Computed values

Li2CO3 (C2/m) by PBE => computed E_g^dir 4.602 eV [experimental value: Li2CO3 (C2/c): optical gap = 7.5 eV (roughly, between 7.1 and 7.6 eV by the onset's assumed shape, at 295 K, by reflection electron energy loss spectroscopy)]
P4NI (P3m1) by LDA => formation enthalpy 0.20 eV per atom